formula & symmetry & method & remark & calculated band gap [eV] & experiment \\
\hline
monoclinic Lu$_2$BaS$_2$I$_4$ & C2/m, No. 12 & GGA-PBE & - & 2.26 & - \\
K$_2$S$_3$Ti & C2/c, no. 15 & HSE06 & - & 2.18 & - \\
hexagonal Na$_6$GeAs & P$\bar{6}$m2, No. 187 & GGA-PBE & - & 0.00 & - \\
La2MoO6 & P-3m1 & r²SCAN & - & 2.52 & La2MoO6 (I-42m): band gap 3.65 eV (powder, absorption edge from reflection spectrum) \\
K2BaAg2(CN)4 & I-4m2 & HSE06 & - & 0.61 & - \\
(H3O)H2SO4(HSO4)·H2O & P1 & r²SCAN & - & 6.39 & - \\
tetragonal Fe$_4$PrB$_4$ & P4$_2$/n, No. 86 & GGA-PBE & 4f levels left out & 0.00 & - \\
monoclinic BiSrO$_2$Br & P2$_1$/m, No. 11 & vdW-DF3-opt2 & - & 3.46 & - \\
hexagonal W$_2$NbKSe$_6$ & P$\bar{6}$2m, No. 189 & DD-r2SCANH with spin-orbit coupling & - & 1.48 & - \\
tetragonal Lu$_2$TaO$_8$As & I$\bar{4}$m2, No. 119 & r²SCAN & - & 4.68 & - \\
Tl3ScF6 & Cc & HSE06 & - & 4.70 & - \\
DyIr2B2 & Fddd & GGA-PBE & 4f levels left out & 0.00 & - \\
triclinic TiCa$_4$N$_4$ & P$\bar{1}$, No. 2 & HSE06 & - & 2.49 & - \\
tetragonal WCrMnO$_6$ & P4$_2$nm, No. 102 & r2SCAN+U & - & 0.74 & - \\
hexagonal Mo$_3$NaTe$_3$ & P6$_3$/m, No. 176 & r²SCAN & - & 0.00 & - \\
orthorhombic Al$_2$Ba & Imma, No. 74 & GGA-PBE & - & 0.00 & - \\